Computed values

CuPt-ordered GaInP$_{2}$ (No. 160) ((10$\bar{1}$0)-plane biaxial strain: -3.6%, cell clamped out of plane) was studied in GFN1-xTB (tight binding) (remark: without LO-TO splitting), where its maximum zone-center phonon frequency (no LO-TO splitting) equals 395 1/cm. As measured, unstrained GaInP2 (alloy, F-43m) has a highest zone-centre phonon of 372 cm⁻¹ (infrared transmission).
trigonal BaSb$_{2}$O$_{6}$ (No. 162) (ε$_{biax}$ = +1.2% in the (0001) plane) was studied in GGA-PBE (remark: without LO-TO splitting), where its maximum zone-center phonon frequency (no LO-TO splitting) equals 611 1/cm.
Within PET-OMat-S (machine-learned potential), cubic Ru$_{2}$BaSrO$_{6}$ (No. 225) (remark: without LO-TO splitting) is found to have a maximum zone-center phonon frequency (no LO-TO splitting) of 618 1/cm.
Li4CaCdSi2 (R-3m) was studied in GGA-PBEsol (remark: without LO-TO splitting), where its maximum zone-center phonon frequency (no LO-TO splitting) equals 404 1/cm.
Co4InTl (P-6m2) was studied in PET-OMat-S (machine-learned potential) (remark: without LO-TO splitting), where its maximum zone-center phonon frequency (no LO-TO splitting) equals 239 1/cm.
BaSrTi2Se6 (P4/mmm) was studied in SevenNet-l3i5 (machine-learned potential) (remark: without LO-TO splitting), where its maximum zone-center phonon frequency (no LO-TO splitting) equals 241 1/cm.
Within r²SCAN, B4 MgO (+2.4% strain along [0001], no Poisson relaxation) (remark: without LO-TO splitting) is found to have a maximum zone-center phonon frequency (no LO-TO splitting) of 533 1/cm. In the lab, unstrained MgO (rocksalt, Fm-3m) shows a highest zone-centre phonon of 396 cm⁻¹ (single crystal, 300 K, infrared spectroscopic ellipsometry).
orthorhombic CrB (uniaxial [010] strain of -2%) was studied in PET-OMat-S (machine-learned potential) (remark: without LO-TO splitting), where its maximum zone-center phonon frequency (no LO-TO splitting) equals 817 1/cm.
Within MACE-MPA-0 (machine-learned potential), a sheet of TaWS4 (+1.5% uniaxial strain in its plane, at right angles to a shortest lattice vector) (remark: without LO-TO splitting) is found to have a maximum zone-center phonon frequency (no LO-TO splitting) of 383 1/cm.
SnSi5 (P3m1) was studied in GFN1-xTB (tight binding) (remark: without LO-TO splitting), where its maximum zone-center phonon frequency (no LO-TO splitting) equals 467 1/cm.
Within r²SCAN, Sn2SeTe (R-3m) (remark: without LO-TO splitting) is found to have a maximum zone-center phonon frequency (no LO-TO splitting) of 128 1/cm.
Within DFT-LDA, cubic AuNa$_{3}$ (No. 225) (remark: without LO-TO splitting) is found to have a maximum zone-center phonon frequency (no LO-TO splitting) of 187 1/cm.
A 2D slab of MoS$_{2}$ (biaxial strain ε$_{∥}$ = +2.4%) was studied in RPBE (remark: without LO-TO splitting), where its maximum zone-center phonon frequency (no LO-TO splitting) equals 438 1/cm.
AlSb was studied in PET-OMat-S+D3(BJ) (machine-learned potential) (remark: without LO-TO splitting), where its maximum zone-center phonon frequency (no LO-TO splitting) equals 317 1/cm. When AlSb (F-43m) is measured, the highest zone-centre phonon is 319 cm⁻¹ (infrared reststrahlen reflectivity).
trigonal TiGaInAs$_{3}$ (No. 156) was studied in SevenNet-0 (machine-learned potential) (remark: without LO-TO splitting), where its maximum zone-center phonon frequency (no LO-TO splitting) equals 250 1/cm.
Within PET-OMAD-S (machine-learned potential), rhombohedral Zn$_{3}$CdSSe$_{3}$ (No. 160) (remark: without LO-TO splitting) is found to have a maximum zone-center phonon frequency (no LO-TO splitting) of 280 1/cm.
trigonal Ge$_{2}$Si (No. 156) was studied in r²SCAN (remark: without LO-TO splitting), where its maximum zone-center phonon frequency (no LO-TO splitting) equals 408 1/cm.
B2 YZn (Pm-3m) (-1% biaxial strain in the (111) plane) was studied in DFT-LDA (remark: without LO-TO splitting), where its maximum zone-center phonon frequency (no LO-TO splitting) equals 159 1/cm.
Co3NiTi2 (Amm2) was studied in EAM (force field) (remark: without LO-TO splitting), where its maximum zone-center phonon frequency (no LO-TO splitting) equals 328 1/cm.
Within GGA-PBEsol, orthorhombic In$_{3}$PAs$_{2}$ (No. 44) (remark: without LO-TO splitting) is found to have a maximum zone-center phonon frequency (no LO-TO splitting) of 306 1/cm.
tetragonal AlAgPtNi (No. 99) was studied in SevenNet-l3i5 (machine-learned potential) (remark: doubtful: it relaxed to a cell whose proportions differ from the given one's by over 8%; without LO-TO splitting), where its maximum zone-center phonon frequency (no LO-TO splitting) equals 315 1/cm.
Within GGA-PBE, FePt2 (I4/mmm) (remark: without LO-TO splitting) is found to have a maximum zone-center phonon frequency (no LO-TO splitting) of 254 1/cm.
2H-NbS2 (P63/mmc) (at 8 GPa) was studied in rev-vdW-DF2 (remark: without LO-TO splitting), where its maximum zone-center phonon frequency (no LO-TO splitting) equals 418 1/cm. When NbS2 (3-layer polytype, R3m) at ambient pressure is measured, the highest zone-centre phonon is 450 cm⁻¹ (Raman spectroscopy).
Within GGA-PBE, SrHgPBr (Pmm2) (+2% uniaxial strain along [001], other dimensions held) (remark: without LO-TO splitting) is found to have a maximum zone-center phonon frequency (no LO-TO splitting) of 330 1/cm.
Within SevenNet-0 (machine-learned potential), orthorhombic C$_{3}$Si$_{7}$ (No. 44) (remark: without LO-TO splitting) is found to have a maximum zone-center phonon frequency (no LO-TO splitting) of 662 1/cm.
monoclinic ScYN$_{2}$ (No. 12) was studied in PET-MAD-S 1.6+D3(BJ) (machine-learned potential) (remark: without LO-TO splitting), where its maximum zone-center phonon frequency (no LO-TO splitting) equals 622 1/cm.
1T-PtSe$_{2}$ (No. 164) (uniaxial [0001] strain of +2%) was studied in rev-vdW-DF2 (remark: without LO-TO splitting), where its maximum zone-center phonon frequency (no LO-TO splitting) equals 220 1/cm.
Within GGA-PBE, monoclinic Al$_{6}$P$_{2}$As$_{3}$Sb (No. 8) (uniaxial [001] strain of +0.8%) (remark: without LO-TO splitting) is found to have a maximum zone-center phonon frequency (no LO-TO splitting) of 391 1/cm.
Within SevenNet-0 (machine-learned potential), cubic InScO$_{3}$ (No. 221) (remark: without LO-TO splitting) is found to have a maximum zone-center phonon frequency (no LO-TO splitting) of 588 1/cm.
orthorhombic MgPbSSe (No. 25) was studied in MACE-MPA-0 (machine-learned potential) (remark: without LO-TO splitting), where its maximum zone-center phonon frequency (no LO-TO splitting) equals 283 1/cm.
rhombohedral AlGa$_{2}$ScO$_{6}$ (No. 146) (ε$_{biax}$ = -2.25% in the (0001) plane) was studied in GGA-PBEsol (remark: without LO-TO splitting), where its maximum zone-center phonon frequency (no LO-TO splitting) equals 703 1/cm.
2H-WSe$_{2}$ (uniaxial [1$\bar{1}$00] strain of -0.8%) was studied in MACE-MPA-0+D3(BJ) (machine-learned potential) (remark: without LO-TO splitting), where its maximum zone-center phonon frequency (no LO-TO splitting) equals 299 1/cm. Measurements on unstrained WSe2 (P63/mmc) find a highest zone-centre phonon of 310 cm⁻¹ (resonant Raman scattering).